First-principles data

Q: What does PET-MAD-S 1.6 (machine-learned potential) give for tetragonal ordered CsI0.5Br0.5 (P4/mmm)?
A: The elastic constant C44 is 7.17 GPa, the Poisson's ratio (Hill average) is 0.224, the longitudinal speed of sound in a polycrystal is 2.340 km/s, the transverse speed of sound in a polycrystal is 1.396 km/s and the elastic Debye temperature is 129.8 K.

Task: estimate the PET-OMat-S (machine-learned potential) result for rhombohedral CuGaAl (R-3m).
Answer: elastic constant C44 21.45 GPa

Q: What does PET-OMAD-S (machine-learned potential) give for tetragonal ordered Li3P0.5As0.5 (P4/mmm)?
A: The elastic constant C44 is 17.86 GPa.

Q: What does PET-MAD-S 1.6 (machine-learned potential) give for TiNbAlC (P-6m2)?
A: The elastic constant C44 is 138.7 GPa, the Poisson's ratio (Hill average) is 0.193, the longitudinal speed of sound in a polycrystal is 7.732 km/s, the transverse speed of sound in a polycrystal is 4.768 km/s and the elastic Debye temperature is 648.0 K.

Task: estimate the PET-MAD-S 1.6 (machine-learned potential) result for tetragonal HfSi4C5 (I-4).
Answer: elastic constant C44 153.7 GPa

Task: estimate the SevenNet-l3i5 (machine-learned potential) result for trigonal FePt5 (P-3m1).
Answer: elastic constant C44 49.96 GPa

Task: estimate the MACE-MPA-0 (machine-learned potential) result for trigonal In2GaP3 (P3m1).
Answer: elastic constant C44 27.71 GPa, Poisson's ratio (Hill average) 0.304, Vickers hardness (empirical estimate) 4.708 GPa, longitudinal speed of sound in a polycrystal 5.029 km/s, transverse speed of sound in a polycrystal 2.669 km/s and elastic Debye temperature 304.5 K

Task: estimate the DFT-r2SCAN result for hexagonal Fe3Ge2 (P-6m2) (remark: doubtful).
Answer: elastic constant C44 35.25 GPa, Poisson's ratio (Hill average) 0.329, longitudinal speed of sound in a polycrystal 5.257 km/s, transverse speed of sound in a polycrystal 2.651 km/s and elastic Debye temperature 369.3 K

Q: What does DFT-PBEsol give for cubic dicobalt phosphide (Fm-3m)?
A: The elastic constant C44 is 100.0 GPa, the Poisson's ratio (Hill average) is 0.291, the longitudinal speed of sound in a polycrystal is 7.453 km/s, the transverse speed of sound in a polycrystal is 4.044 km/s and the elastic Debye temperature is 602.7 K.

Task: estimate the MACE-MPA-0 (machine-learned potential) result for tetragonal ordered Zr0.5Hf0.5N (P4/mmm) (keeping the ZrTiN2 lattice).
Answer: elastic constant C44 119.9 GPa, Poisson's ratio (Hill average) 0.320, longitudinal speed of sound in a polycrystal 7.431 km/s, transverse speed of sound in a polycrystal 3.823 km/s and elastic Debye temperature 571.0 K

As measured, Pb (Fm-3m) has a Poisson's ratio of 0.44 (polycrystal, 295 K), a longitudinal speed of sound of 2.16 km/s (polycrystal, 295 K), a transverse speed of sound of 690 m/s (polycrystal, 293 K, isotropic, unbounded solid) and a Debye temperature of 105 K (low-temperature value).
Q: What does DFT-PBEsol give for diamond cubic elemental lead?
A: The elastic constant C44 is 13.42 GPa, the Poisson's ratio (Hill average) is 0.367, the longitudinal speed of sound in a polycrystal is 2.253 km/s, the transverse speed of sound in a polycrystal is 1.032 km/s and the elastic Debye temperature is 100.4 K.

Task: estimate the SevenNet-l3i5 (machine-learned potential) result for tetragonal PbCdF4 (P4/mmm).
Answer: elastic constant C44 10.99 GPa, Poisson's ratio (Hill average) 0.374, longitudinal speed of sound in a polycrystal 3.873 km/s, transverse speed of sound in a polycrystal 1.736 km/s and elastic Debye temperature 232.2 K

Q: What does MACE-MPA-0 (machine-learned potential) give for rhombohedral Sc2InGaO6 (R3)?
A: The elastic constant C44 is 69.25 GPa, the Poisson's ratio (Hill average) is 0.312, the longitudinal speed of sound in a polycrystal is 7.087 km/s, the transverse speed of sound in a polycrystal is 3.702 km/s and the elastic Debye temperature is 541.9 K.

Task: estimate the SevenNet-l3i5 (machine-learned potential) result for hexagonal ZrWN2 (P-6).
Answer: elastic constant C44 73.06 GPa and Poisson's ratio (Hill average) 0.420

Task: estimate the SevenNet-0 (machine-learned potential) result for tetragonal MnFePtNi9 (P4mm).
Answer: elastic constant C44 88.19 GPa

In experiments on Rh (Fm-3m), the C44 is 184 GPa (single crystal), the Poisson's ratio is 0.27, the longitudinal speed of sound is 6 km/s (polycrystal), the transverse speed of sound is 3470 m/s and the Debye temperature is 480 K (compiled low-temperature limit).
Task: estimate the DFT-PBEsol result for fcc elemental rhodium.
Answer: elastic constant C44 211.7 GPa, Poisson's ratio (Hill average) 0.253, longitudinal speed of sound in a polycrystal 6.468 km/s, transverse speed of sound in a polycrystal 3.718 km/s and elastic Debye temperature 516.3 K

Task: estimate the PET-OMAD-S (machine-learned potential) result for tetragonal Zn3SnTe4 (P4/mmm).
Answer: elastic constant C44 11.45 GPa, Poisson's ratio (Hill average) 0.339, longitudinal speed of sound in a polycrystal 3.459 km/s, transverse speed of sound in a polycrystal 1.706 km/s and elastic Debye temperature 195.6 K

Q: What does PET-OMAD-S (machine-learned potential) give for trigonal Zn4SSeTe2 (P3m1)?
A: The elastic constant C44 is 21.26 GPa, the Poisson's ratio (Hill average) is 0.303, the longitudinal speed of sound in a polycrystal is 4.090 km/s, the transverse speed of sound in a polycrystal is 2.174 km/s and the elastic Debye temperature is 249.6 K.

Task: estimate the PET-MAD-S 1.6 (machine-learned potential) result for Sc2GaN3 (P4/mmm) (on the lattice of Sc2AlN3).
Answer: elastic constant C44 169.9 GPa, Poisson's ratio (Hill average) 0.216, longitudinal speed of sound in a polycrystal 9.297 km/s, transverse speed of sound in a polycrystal 5.596 km/s and elastic Debye temperature 844.1 K

Q: What does SevenNet-l3i5 (machine-learned potential) give for Co3RuGeSi3 (R3)?
A: The elastic constant C44 is 70.44 GPa.

Measurements on HgS (cinnabar, P3121) find a longitudinal speed of sound of 2.4 km/s and a transverse speed of sound of 1.27 km/s. Measurements on HgS (phase not stated) find a Debye temperature of 152 K (calorimetric, extrapolated to 0 K).
Task: estimate the Stillinger-Weber (force field) result for HgS (P63mc) (started as P63mc (form 1)).
Answer: elastic constant C44 21.88 GPa, Poisson's ratio (Hill average) 0.342, longitudinal speed of sound in a polycrystal 3.623 km/s, transverse speed of sound in a polycrystal 1.775 km/s and elastic Debye temperature 202.7 K

Q: What does PET-MAD-S 1.6 (machine-learned potential) give for MgZn4Se2Te3 (I-4m2)?
A: The elastic constant C44 is 32.17 GPa, the Poisson's ratio (Hill average) is 0.293, the longitudinal speed of sound in a polycrystal is 3.987 km/s, the transverse speed of sound in a polycrystal is 2.157 km/s and the elastic Debye temperature is 239.2 K.

Task: estimate the MACE-MPA-0 (machine-learned potential) result for tetragonal LaB5C (P4mm).
Answer: elastic constant C44 79.06 GPa

Task: estimate the GFN1-xTB (tight binding) result for Sn3Ge2Si (P3m1).
Answer: elastic constant C44 20.13 GPa

Q: What does MACE-MPA-0 (machine-learned potential) give for CoAg2Cu2 (R3m)?
A: The elastic constant C44 is 33.42 GPa, the Poisson's ratio (Hill average) is 0.344, the longitudinal speed of sound in a polycrystal is 4.301 km/s, the transverse speed of sound in a polycrystal is 2.100 km/s and the elastic Debye temperature is 288.6 K.

Task: estimate the SevenNet-0 (machine-learned potential) result for Sc2O2Te (I4/mmm).
Answer: elastic constant C44 17.10 GPa, Poisson's ratio (Hill average) 0.318, longitudinal speed of sound in a polycrystal 4.779 km/s, transverse speed of sound in a polycrystal 2.469 km/s and elastic Debye temperature 322.7 K

Task: estimate the PET-OMat-S (machine-learned potential) result for trigonal ZrTiNbN3 (P3m1).
Answer: elastic constant C44 170.0 GPa

Task: estimate the PET-MAD-S 1.6 (machine-learned potential) result for trigonal Ga4PAsSb2 (P3m1).
Answer: elastic constant C44 29.97 GPa, Poisson's ratio (Hill average) 0.246, Vickers hardness (empirical estimate) 5.377 GPa, longitudinal speed of sound in a polycrystal 4.514 km/s, transverse speed of sound in a polycrystal 2.620 km/s and elastic Debye temperature 295.5 K

Q: What does PET-OMAD-S (machine-learned potential) give for trigonal ordered Sn0.25Ge0.375Si0.375 (P3m1)?
A: The elastic constant C44 is 27.51 GPa, the Poisson's ratio (Hill average) is 0.280, the Vickers hardness (empirical estimate) is 4.827 GPa, the longitudinal speed of sound in a polycrystal is 4.778 km/s, the transverse speed of sound in a polycrystal is 2.640 km/s and the elastic Debye temperature is 301.9 K.

As measured, Pt (Fm-3m) has a C44 of 76.5 GPa (single crystal, 300 K), a Poisson's ratio of 0.38 (fcc), a longitudinal speed of sound of 3.96 km/s (298 K), a transverse speed of sound of 1730 m/s (293 K) and a Debye temperature of 240 K (fcc).
Task: estimate the DFT-r2SCAN result for face-centered cubic platinum.
Answer: elastic constant C44 54.94 GPa, Poisson's ratio (Hill average) 0.414, longitudinal speed of sound in a polycrystal 4.001 km/s, transverse speed of sound in a polycrystal 1.534 km/s and elastic Debye temperature 208.8 K

As measured, ZnS (P63mc) has a C44 of 28.6 GPa.
Q: What does Stillinger-Weber (force field) give for wurtzite ZnS (P63mc)?
A: The elastic constant C44 is 20.45 GPa.

Q: What does PET-OMat-S (machine-learned potential) give for CaGeP2 (P3m1)?
A: The elastic constant C44 is 2.12 GPa and the Poisson's ratio (Hill average) is 0.422.